At the DFT (LDA) level, W₃Nb₂C₂N₃ (Pm) shows a lattice constant a of 5.016 Å, a lattice constant b of 2.815 Å, a lattice constant c of 7.659 Å, a density of 13.05 g/cm³, a mean distance to the nearest neighbour of 2.172 Å and a β of the conventional cell of 109.1 °.
At the DFT (r2SCAN) level, B₄NP₂As (Amm2) (under an applied pressure of 8 GPa) shows a volume of 10.3 Å³/atom.
At the DFT (PBEsol) level, C₃Si₂ (R3m) (biaxial ε_∥ = -2%, (112̄0) plane) shows a volume of 9.4 Å³/atom.
According to PBE+D3(BJ), ReWS₂Te₂ (P6̄m2) (using the TiReS₂Te₂ cell parameters) has a density of states within about 0.2 eV of the Fermi level of 0.588 states/eV per atom.
At the DFT (PBEsol) level, CuLiO₂ (P3m1) shows a formation energy of -0.99 eV/atom.
At the PBEsol+D3 level, HgCdTe₂ (P3m1) (uniaxial strain ε = -2% along [112̄0]) shows a computed band gap of 0.27 eV.
At the DFT (PBE) level, Ni₃PtSi₄ (Cmc2₁) (uniaxial strain ε = +1.6% along [010]) shows a volume of 13.1 Å³/atom.
At the DFT (PBE) level, MnCaS₃ (P6₃mc) (using the SrMnS₃ cell parameters) shows a largest spin moment on one atom of 2.755 μB.
Experiment gives WSe2 (P63/mmc) at ambient pressure a smallest direct gap of 1.69 eV (0 K, reflectance of the A exciton). According to GFN1-xTB (tight binding), 2H-tungsten diselenide (under an applied pressure of 6 GPa) has a computed smallest direct gap of 1.850 eV.
According to DFT (PBEsol), Fe₃Mn (P4/mmm) (remark: doubtful: it includes the strain energy of another functional's geometry) has a formation energy of 0.07 eV/atom.
At the PET-OMat-S (machine-learned potential) level, NiFe₃O₄ (Pmmm) ((001) biaxial strain, ε_∥ = +2%, ε_⊥ = 0) shows an energy relative to the unstrained cell of 8.801 meV/atom and a mean in-plane stress, positive in tension of 6.537 GPa.
At the DFT (PBE) level, Al₂NP (P3m1) shows a volume of 15.3 Å³/atom.
At the DFT (PBEsol) level, Sn₂K₂CS (P3m1) shows a density of states within about 0.2 eV of the Fermi level of 0.758 states/eV per atom.
According to LDA (VWN), CoNi2Cu3 (Pmmm) (-2% uniaxial strain along [010]) has a net magnetic moment of 0.44 μB/atom.
According to SevenNet-0 (machine-learned potential), LuScSi2O7 (C2/c) (C2 order with 33% unlike pairs) has a formation energy of -3.26 eV/atom.
At the DFT (LDA) level, ZrZnH₆ (R3̄m) (under an applied pressure of 20 GPa) (remark: doubtful) shows a density of states within about 0.2 eV of the Fermi level of 0.079 states/eV per atom.
At the DFT (PBE) level, sibirskite (CaHBO₃) (biaxial ε_∥ = -1%, (001) plane) shows an energy relative to the unstrained cell of 1.020 meV/atom and a mean in-plane stress, positive in tension of -1.288 GPa.
As measured, Ga2AlN3 (alloy, P63mc) has a band gap of 4.09 eV (film, photoluminescence peak). At the HSE06@PBE level, Ga2AlN3 (Imm2) shows a computed band gap of 3.56 eV.
According to MACE-MPA-0 (machine-learned potential), SnZrPb₂O₆ (Amm2) ((100) biaxial strain, ε_∥ = -3%, ε_⊥ = 0) has an energy relative to the unstrained cell of 26.04 meV/atom and a mean in-plane stress, positive in tension of -10.34 GPa.
At the DFT (r2SCAN) level, Ge₂Sb₂S₅ (Cm) (uniaxial strain ε = -0.8% along [001]) shows an energy relative to the unstrained cell of 0.264 meV/atom and a uniaxial stress, positive in tension of -0.402 GPa.
In the lab, AgCl (Fm-3m) shows a bulk modulus of 44 GPa. According to r2SCAN+D3(BJ), NaCl-type silver chloride has a bulk modulus of 56 GPa.
According to HSE06+D4, CaSrO₂ (R3̄m) (uniaxial strain ε = +1.2% along [0001]) has a computed smallest direct gap of 5.218 eV.
According to HSE06@PBE, Lu₂BiLaO₆ (Pm) has a computed band gap of 4.24 eV.
At the MACE-MPA-0 (machine-learned potential) level, Nb₂Hf₃ (P3m1) (remark: without LO-TO splitting) shows a highest zone-center phonon frequency of 150 cm-1.